{"compound": "Sc₂SeS₂", "space_group": "Fdd2, orthorhombic", "method": "r²SCAN", "remark": "doubtful", "average electronic part of the relative permittivity": 7.578, "zero-frequency electronic refractive index (directional average)": 2.753}
{"compound": "rhombohedral graphite (C)", "space_group": "R3̄m, rhombohedral", "system": "at a pressure of 4 GPa", "method": "LDA (VWN)", "theoretical band-gap energy [eV]": 0.00, "experiment": "C (diamond, Fd-3m) at ambient pressure: band gap 5.5 eV"}
{"compound": "calcium barium titanium oxide (CaBaTi₂O₆)", "space_group": "Amm2, orthorhombic", "method": "PBEsol", "static dielectric constant κ": 41.0}
{"compound": "intermetallic WRu₂Cu", "space_group": "Fm3̄m, cubic", "method": "HSE06", "remark": "doubtful: it includes the strain energy of another functional's geometry", "E_f [eV atom⁻¹]": 0.03}
{"compound": "hafnium antimonide (Hf₃Sb)", "space_group": "Pm3̄m, cubic", "method": "HISS", "D(E) averaged from about 0.2 eV below to about 0.2 eV above EF [states/eV per atom]": 0.772, "average Fermi velocity [10⁵ m/s]": 3.336}
{"compound": "WRu3In2", "space_group": "P4/mmm", "method": "LDA", "D(E) averaged from about 0.2 eV below to about 0.2 eV above EF [states/eV per atom]": 0.656}
{"compound": "intermetallic YHfCu₂", "space_group": "P4/mmm, tetragonal", "method": "r²SCAN", "calculated density [g/cm^3]": 8.747, "average nearest-neighbor distance ⟨dNN⟩ [Å]": 2.822, "lattice parameter a [Å]": 3.336, "c-axis length [Å]": 6.731, "mean Cu-site bond distance (CN = 13) [Å]": 3.029}
{"compound": "magnesium mercury telluride (MgHg₆Te₇)", "space_group": "R3m, rhombohedral", "method": "HISS", "theoretical band-gap energy [eV]": 0.49}